First-principles data

Compound; Symmetry; System; experimental value; Theory; Remark; Result
GeS; -; sheet; -; PBE; -; calculated Eg 1.3 eV
beta-bismuth(I) iodide; C2/m; -; -; r²SCAN+D3(BJ); -; directionally averaged hole effective mass (harmonic mean) 0.504 m_0
trigonal ordered Sn0.25Si0.25Ge0.5; P3m1; at a pressure of 1.5 GPa; -; PBE; -; average volume per atom 25 Å^3/atom
cubic Al1 Au1 Co4 S8; F-43m; at a pressure of 4 GPa; -; PBE; -; average volume per atom 16 Å^3/atom
In2Ga5AlN8; P3m1; +1.6% biaxial strain in the (0001) plane, other dimensions held; -; PBE+D3(BJ); -; calculated minimum vertical band gap 0.542 eV
tetragonal Gd1 Ge2 Ru2; I4/mmm; biaxial ε∥ = -1%, (001) plane; unstrained Gd1 Ge2 Ru2 (CeAl2Ga2 type, I4/mmm): a = 4.231, c = 9.895 Å; PBEsol; -; "a-axis lattice constant 4.170 Å; c 9.957 Å; mass density 9.681 g/cm³; ⟨dNN⟩ 2.572 Å; d_min(Gd–first shell) 3.213 Å; longest Gd bond length in the first coordination shell 3.702 Å"
cubic Ba2 Ca1 O6 Os1; Fm-3m; at a pressure of 3 GPa; -; PBEsol; -; total magnetic moment per atom 0.2 μB per atom
tetragonal Cr1 N5 Ti3 Zr1; I4mm; -2.4% equibiaxial strain in (001), other strain components zero; -; PBEsol; -; "N(E) within ~0.2 eV of EF 0.346 states/eV per atom; electron spin polarization in an energy window around EF -12.90 %; maximum spin magnetic moment on a single atom 1.862 Bohr magnetons; ΔE vs. the undeformed cell 26.72 meV/atom; mean in-plane stress σ∥ (positive = tensile) -19.58 GPa"
Si4GeSn3; P2; -; -; PBEsol; -; heat of formation 0.1 eV per atom
rhombohedral C4 Hf1 Nb1 Ta2; R3m; -; -; r2SCAN; -; N(E) within ~0.2 eV of EF 0.280 states/eV per atom
Sr2ZrSnO6; Fm-3m; -; -; r2SCAN; -; average volume per atom 14 Å^3/atom
KMoS2; P-1; -1% uniaxial strain along [100]; -; SevenNet-l3i5 (machine-learned potential); -; average volume per atom 20 Å^3/atom
tetragonal N3 O4 Sc3 Ti2; I-4m2; -; -; SCAN; -; calculated Eg 0.8 eV
CdPb3O4; P4mm; on the lattice of CdSn3O4; -; PBE+D3(BJ); doubtful; electron effective mass 1.40 m_0
SnGe2SiO8; Cmmm; -; -; MACE-MPA-0+D3(BJ) (machine-learned potential); -; average volume per atom 10 Å^3/atom
trigonal N2 Ni1 Si1; P3m1; applied [11-20]–[0001] shear of +4.5%; -; r2SCAN; -; "density of states at the Fermi energy 0.550 states/eV per atom; ⟨vF⟩ 2.663 10⁵ m/s"
rocksalt magnesium selenide; Fm-3m; -; bulk modulus 62.8 GPa (powder, energy-dispersive X-ray diffraction under pressure); r2SCAN; -; compression modulus 66 GPa
tetragonal Ba4 O12 Sn1 Zr3; P4/mmm; +2% equibiaxial strain in (001), other strain components zero; -; rigid-ion Morse (force field); -; "ΔE vs. the undeformed cell 14.66 meV/atom; mean in-plane stress σ∥ (positive = tensile) 7.569 GPa"
WMo2; P-3m1; +1% biaxial strain in the (0001) plane, other dimensions held; -; r2SCAN; -; "N(E) within ~0.2 eV of EF 0.508 states/eV per atom; ⟨vF⟩ 7.835 10⁵ m/s; ΔE vs. the undeformed cell 5.976 meV/atom; mean in-plane stress σ∥ (positive = tensile) 6.363 GPa"
Ti4CN; P2/c; -; -; PBE; -; average volume per atom 13 Å^3/atom
trigonal ordered SnMoS0.5Se3.5; P3m1; -; -; rev-vdW-DF2; -; N(E) within ~0.4 eV of EF 0.475 states/eV per atom
PbCl2; P3m1; -; PbCl2 (Pnma): band gap 4.86 eV (probably a direct gap, at an unstated temperature, from optical spectra, on microcrystals embedded in NaCl); rVV10; -; calculated minimum vertical band gap 2.807 eV
monoclinic Al1 Ga1 O3; Cm; ε = +1.6% along [001], all other strain components zero; Al1 Ga1 O3 (alloy, R-3c): band gap 6.45 eV (film, XPS energy-loss onset); HSEsol; -; calculated minimum vertical band gap 4.981 eV
orthorhombic Ga2 S2 Se1; Imm2; +2.4% equibiaxial strain in (100), other strain components zero; -; PET-MAD-S 1.6 (machine-learned potential); -; lowest zone-center optical phonon frequency (negative if imaginary) 53.80 cm⁻¹